Simulation summary

AlZnLa (space group P4/nmm) | PET-OMAD-S (machine-learned potential) | volume per atom: 22 Å3/atom
Au₂Mo₃Ti₃ (space group R32) | PBEsol+DMFT | calculated energy gap: 0.0 eV
BiMg₂SbO₆ (space group R3̄) | r²SCAN | volume per atom: 13 Å3/atom
SnNa₂K₂O₄ (space group C2/m) | HSE | volume per atom: 16 Å3/atom
2H-AlAgO₂, +1.5% uniaxial strain along [1-100] | r²SCAN | E_strained − E_unstrained: 2.034 meV atom⁻¹ | uniaxial tensile stress (negative in compression): 4.154 GPa
SrTiP2O8 (space group C2/m) | TASK | calculated energy gap: 3.5 eV; vs measured: SrTiP2O8 (phase not stated): optical gap = 3.6 eV (UV absorption edge, UV-Vis absorption)
BiGa₂Cs₂AsO (space group Cm) | SevenNet-l3i5 (machine-learned potential) | Hill-averaged shear modulus GH: 5.22 GPa | VRH Young's modulus: 13.50 GPa | Γ-point frequency of the computational cell's topmost phonon branch: 492.9 1/cm | ΔH_mix relative to Cs₂Ga₂As₂O (C2/m) and Cs₂Ga₂Bi₂O (C2/m): 45.24 meV atom⁻¹ | Hill-averaged Poisson ratio: 0.294 | polycrystalline P-wave velocity: 1.837 km/s
Ga3PAs2 (space group I-4m2), -1.2% biaxial strain in the (001) plane | vdW-DF-cx | calculated direct gap Eg,dir: 0.767 eV
scheelite-type CaMoO4 (space group I41/a) | LDA | volume per atom: 12 Å3/atom; vs measured: volume = 12.99 Å³/atom (298 K, diffraction)
Mn4Ni4BiSb3 (space group P-43m) | GGA-PBEsol | calculated energy gap: 0.0 eV
GeBi₂S₄ (space group R3̄m) | r²SCAN+rVV10 | calculated direct gap Eg,dir: 0.958 eV
Ag₂BaSi₂ (space group I4/mmm) | HISS (remark: without LO-TO splitting) | highest-frequency Γ mode without LO–TO splitting: 393 1/cm